Computed values

Crystal	Space group	System	Functional	Result	experimental value
ZrSc₂Pt₃Cd₃	No. 38	-	DFT-r2SCAN	E_form -0.79 eV per atom	-
Ge₃SeTe₂	No. 156	-	DFT (LDA)	calculated lowest direct bandgap 0.403 eV	-
CrAu3	P63/mmc	spins up-down-up-down	optB86b-vdW	net spin moment 0.00 μB/atom	-
tetragonal silver gallium sulfide	-	(100) plane strained biaxially by +3.6%	DFT-PBEsol	hole effective mass (harmonic mean over directions) 0.355 m0; median of the energy distribution of optical transitions 4.969 eV; total energy per atom referenced to zero strain 10.53 meV/atom; ⟨σ∥⟩ (tension positive) 2.283 GPa	-
C₁₀H₅F₅Fe	No. 11	under an applied pressure of 1 GPa	HSE06+D3	a 6.597 Å; lattice parameter b 9.948 Å; theoretical density 2.153 g/cm3; avg. NN distance rNN 1.242 Å; shortest center-to-vertex distance in the H coordination polyhedron 1.076 Å; longest H bond length in the first coordination shell 1.077 Å	C10H5F5Fe (P21/m): a = 6.632, b = 10.479, c = 7.011 Å (single crystal, 100 K, single-crystal X-ray diffraction, on the paper's own axes)
GaAl₄As₅	No. 119	-	DFT-r2SCAN	E_form -0.60 eV per atom	-
ZrPt₂In	No. 131	-	DFT-HSE06	calculated band gap Eg 0.00 eV	-
C₁₄H₁₄N₄O₄	No. 2	(001) plane strained biaxially by +1.5%	DD-r2SCANH	calculated band gap Eg 4.85 eV	-
Pd4Ni	I4/mmm	-	DFT-r2SCAN	net spin moment 0.43 μB/atom	-
ScNi₂	No. 227	under an applied pressure of 2.5 GPa	DFT-r2SCAN	cell volume per atom 13.2 Å³/atom	ScNi2 (Fd-3m) at ambient pressure: volume = 13.72 Å³/atom (diffraction)
MoPt₃	No. 221	(001) plane strained biaxially by -1.5%	DFT-r2SCAN	calculated band gap Eg 0.00 eV	-
NbVNi6	P-6m2	-	DFT-r2SCAN	E_form -0.22 eV per atom	-